tin lead silicide (SnPbSi6) [R3m]
functional: PET-MAD-S 1.6 (machine-learned potential)
average volume per atom: 24.0 Å³ per atom

α-Zn3P2 [P42/nmc], +1% biaxial strain in the (100) plane
functional: DFT (PBEsol)
average volume per atom: 18.1 Å³ per atom
observed: unstrained Zn3P2 (P42/nmc): volume 18.59 Å³/atom (diffraction)

InB3N2As2 [Pmm2], at 4 GPa
functional: rev-vdW-DF2
average volume per atom: 13.6 Å³ per atom

In3P2As [P3m1]
functional: DFT (PBEsol)
average volume per atom: 26.3 Å³ per atom

manganese(II) sulfide [R-3m]
functional: DFT (PBEsol)
average volume per atom: 15.9 Å³ per atom
observed: MnS (F-43m): volume 21.95 Å³/atom (diffraction)

GaAl4P3As2 [Imm2]
functional: CHGNet 0.3.0 (machine-learned potential)
average volume per atom: 21.8 Å³ per atom

In2GaAsSb2 [P3m1]
functional: DFT (PBE)
average volume per atom: 32.0 Å³ per atom

face-centered cubic cobalt
functional: DFT (PBEsol)
average volume per atom: 10.4 Å³ per atom
observed: volume 11.17 Å³/atom (diffraction)

scandium carbide (ScC2) [P6/mmm]
functional: DFT (PBEsol)
average volume per atom: 8.2 Å³ per atom

PdSn4 intermetallic [Ccce], -1.5% strain applied along the [001] axis
functional: DFT (r2SCAN)
average volume per atom: 24.1 Å³ per atom
observed: unstrained PdSn4 (Ccce): volume 23.55 Å³/atom (diffraction)

WNbS2Te2 [P-6m2]
functional: PBE+D3(BJ)
average volume per atom: 20.9 Å³ per atom

lanthanum titanium aluminum oxide (LaTiAl2O6) [Imm2]
functional: DFT (r2SCAN)
average volume per atom: 10.2 Å³ per atom

lanthanum nickel zinc sulfide (La2NiZnS6) [R-3], (0001) biaxial strain, ε = +3%
functional: DFT (PBE)
average volume per atom: 20.5 Å³ per atom

chalcopyrite cadmium silicon arsenide, (001) biaxial strain, ε = +1.5%
functional: PET-OMat-S+D3(BJ) (machine-learned potential)
average volume per atom: 24.0 Å³ per atom

WMoO2S2 [P-6m2], (0001) biaxial strain, ε = +2%
functional: PBE+D3(BJ)
average volume per atom: 14.8 Å³ per atom

CdHgPBr [Pmm2], external pressure of 6 GPa
functional: DFT (PBEsol)
average volume per atom: 25.4 Å³ per atom

InGaAlP3 [P3m1], -3% biaxial strain in the (0001) plane
functional: PET-OMat-S (machine-learned potential)
average volume per atom: 21.6 Å³ per atom

Ag2ClBr [Amm2]
functional: PET-OMat-S (machine-learned potential)
remark: doubtful: it relaxed to a cell whose proportions differ from the given one's by over 8%
average volume per atom: 24.1 Å³ per atom

chromium borate [R-3c], ISPIN = 1
functional: DFT (PBEsol)
average volume per atom: 8.2 Å³ per atom
observed: CrBO3 (R-3c): volume 8.59 Å³/atom (diffraction)

hafnium tungsten oxide (HfWO4) [Cmmm], (001) biaxial strain, ε = -1%
functional: DFT (PBE)
average volume per atom: 12.1 Å³ per atom

rock-salt ScS [Fm-3m], +1.5% biaxial strain in the (110) plane
functional: PET-OMAD-S (machine-learned potential)
average volume per atom: 17.3 Å³ per atom
observed: unstrained ScS (Fm-3m): volume 17.23 Å³/atom (diffraction)

dicalcium silicate [P21/c]
functional: DFT (r2SCAN)
average volume per atom: 13.5 Å³ per atom
observed: volume 12.37 Å³/atom (diffraction)

Al2B3N2P3 [Cm], -1.5% uniaxial strain along [010]
functional: MACE-MPA-0 (machine-learned potential)
average volume per atom: 12.3 Å³ per atom

In4NAsSb2 [R3m]
functional: PET-OMat-S (machine-learned potential)
average volume per atom: 29.3 Å³ per atom

PbB2SnO6 [R-3]
functional: DFT (PBE)
average volume per atom: 12.5 Å³ per atom

TaNb2CN2 [P-6m2], (0001) biaxial strain, ε = +3%
functional: PET-MAD-S 1.6 (machine-learned potential)
average volume per atom: 11.7 Å³ per atom

CoPdNi2Ge4 [Pm], -3.6% biaxial strain in the (001) plane
functional: DFT (PBEsol)
average volume per atom: 13.3 Å³ per atom

CuAu-ordered Ga2AsP [P-4m2]
functional: DFT (PBE)
average volume per atom: 22.2 Å³ per atom

zirconium titanium silicide (ZrTiSi2) [Pmc21], +1% strain applied along the [001] axis
functional: PET-OMat-S (machine-learned potential)
average volume per atom: 16.5 Å³ per atom

anatase TiO2 [I41/amd], at 12 GPa
functional: PET-OMAD-S (machine-learned potential)
average volume per atom: 10.6 Å³ per atom
observed: TiO2 (I41/amd) at ambient pressure: volume 11.37 Å³/atom (298 K, diffraction)

Ni3Fe intermetallic [C2/m], (001) biaxial strain, ε = +0.5%
functional: DFT (PBE)
average volume per atom: 11.2 Å³ per atom
observed: unstrained Ni3Fe (Pm-3m): volume 11.14 Å³/atom (diffraction)

cesium tantalum oxide (Cs3TaO8) [I-42m], (110) biaxial strain, ε = +1.5%
functional: DFT (LDA)
average volume per atom: 17.5 Å³ per atom